Calculated properties

## sulvanite-type copper niobium sulfide
PBE results
heat of formation: -0.62 eV per atom

## CdI2-type titanium dichloride in P-3m1, #164
PBE results
heat of formation: -1.48 eV per atom
expt.: formation enthalpy = -504 kJ/mol (298 K)

## NaBa4Sb3O12 in Im-3m
r2SCAN+D4 results
static k value: 22.0
expt.: static permittivity = 14.8 (cubic, at 1 MHz)

## CuBaB2O5 in C2, #5
PBE+D3 results
remark: in its own antiferromagnetic order
magnetic moment per atom: 0.00 μ_B/atom

## PbB4O7 in Pmn21
PBEsol results
unit-cell edge length a: 10.848 Å
b lattice parameter: 4.454 Å
cell length c: 4.243 Å
expt.: a = 10.86, b = 4.463, c = 4.251 Å (293 K, diffraction, on the paper's own axes)

## spinel zinc cobaltite
LDA results
unit-cell edge length a: 7.950 Å
expt.: a = 8.047 Å (spinel)

## Cr2ZnSe4 in Fd-3m, #227
rVV10 results
unit-cell edge length a: 10.661 Å
expt.: a = 10.497 Å (spinel)

## rubidium iron molybdate in P-3m1, #164
BLYP results
spin contribution to the Fe magnetic moment: 3.79 Bohr magnetons
expt.: RbFeMo2O8 (P-3): ordered moment = 3.9 μB (for Fe, 2 K, neutron diffraction)